crystal, space group, system, functional, result, experiment
Cr4Ni3O9, "C2/c, no. 15", -, r²SCAN, K0 194 GPa, -
NiMgTe, "F-43m, no. 216", -, r²SCAN+rVV10, volume 18.3 Å^3/atom, -
CdGe3S4, "R-3m, no. 166", -, r²SCAN+rVV10, magnetic moment per atom 0.00 μB/atom, -
SrCdO2, R-3m, (10-14) surface, r²SCAN, valence band maximum below the vacuum level 4.23 eV, -
4H(b)-tantalum diselenide, -, -, r²SCAN+rVV10, volume 22.0 Å^3/atom, volume 21.67 Å³/atom (diffraction)
Mg3Te2I2, "R-3m, no. 166", -, HSE, theoretical direct band gap 2.59 eV, -
Ni2LiSi2, "I4/mmm, no. 139", "(101) face, no spin", GGA-PBEsol, specific surface energy 1.39 J/m², -
LiNbO2, P63/mmc, -, r²SCAN, K0 167 GPa, -
Sn4Nb6Hf4MgC8, "R-3m, no. 166", -, r²SCAN, formation energy per atom -0.64 eV per atom, -
Al7Hf2NaSi, "P4/nmm, no. 129", -, r²SCAN, formation energy with respect to competing phases 5 meV/atom; D(EF) 0.22 per eV per atom, -
Ti2MnFe3Si2, R3m, -, r²SCAN, formation energy per atom -0.46 eV per atom, -
WLa2N4, "Aea2, no. 41", -, r²SCAN, magnetic moment per atom 0.00 μB/atom, -
Al22GaGdGe6O48, "P1, no. 1", -, r²SCAN, volume 10.0 Å^3/atom, -
zinc blende aluminum arsenide, "F-43m, no. 216", -, r²SCAN+rVV10, formation energy per atom -0.61 eV per atom, "formation enthalpy -27.8 kcal/mol, or -0.603 eV/atom (298 K)"
Ti3CrC4, Cmmm, "(021) surface, slab: large", r²SCAN, H adsorption energy (r2SCAN) -0.30 eV; S adsorption energy (r2SCAN) -1.04 eV; r²SCAN adsorption energy difference ΔE_H* − ΔE_S* 0.73 eV, -
Al4CoBa, "Pmma, no. 51", -, r²SCAN, shear modulus μ 43 GPa; Young's modulus of elasticity 103 GPa, -
Ga2CoLa3, "P4/mmm, no. 123", -, r²SCAN, shear modulus μ 28 GPa; Young's modulus of elasticity 73 GPa, -
MoSiO5, "P212121, no. 19", (101) face, r²SCAN+U+rVV10, specific surface energy 0.98 J/m², -
Al4Si3O12, "I-42d, no. 122", -, r²SCAN, mass density 3.59 g/cc; formation energy with respect to competing phases 20 meV/atom; cohesive energy (E_coh) 6.45 eV per atom, -
zirconium digermanide, "Cmcm, no. 63", -, r²SCAN, shear modulus μ 79 GPa; Young's modulus of elasticity 193 GPa, -
RbC8Te, "C2/m, no. 12", (001) face, r²SCAN+rVV10, specific surface energy 0.12 J/m², -
InLa2Ge2, "P4/mbm, no. 127", (110) face, r²SCAN, specific surface energy 0.87 J/m², -
NbMoO4, P-1, -, r²SCAN, magnetic moment per atom 0.00 μB/atom, -
PtW2Ta, "P4/nmm, no. 129", -, r²SCAN, formation energy with respect to competing phases 32 meV/atom; D(EF) 0.31 per eV per atom, -
ZrBe4N4, "C2/c, no. 15", carriers: holes, "HSE06 with spin-orbit coupling where it matters, averaged at 300 K, over all directions", avg. mh* at the HSE06 level 1.24 m_e, -
pyrite-type cadmium peroxide, -, -, HSEsol, volume 12.1 Å^3/atom, -
bismuth niobate, "P2/c, no. 13", -, r²SCAN, theoretical direct band gap 2.55 eV, "BiNbO4 (P-1): band gap 3.36 eV (powder, diffuse reflectance)"
Sb2OSe2, "C2/m, no. 12", -, r²SCAN+D4, shear modulus μ 19 GPa; Young's modulus of elasticity 46 GPa, -
CsThCuPo3, Cmcm, -, r²SCAN+rVV10, shear modulus μ 13 GPa; Young's modulus of elasticity 33 GPa, -
Mo8RuMg23O48, "R3, no. 146", -, HSE, formation energy per atom -2.39 eV per atom, -
Cd2HgV4Ti, "P4/nmm, no. 129", -, r²SCAN, largest local moment 1.10 μ_B; spontaneous magnetization 0.00 T; unsigned degree of spin polarisation at EF 0.00 %; energy of the lowest non-ferromagnetic order relative to the ferromagnetic state -12 meV per magnetic atom, -
yttrium oxide, "R-3c, no. 167", -, GGA-PBEsol, shear modulus μ 64 GPa; Young's modulus of elasticity 169 GPa, "Y2O3 (Ia-3): shear modulus 65 GPa, Young's modulus 175 GPa (298 K)"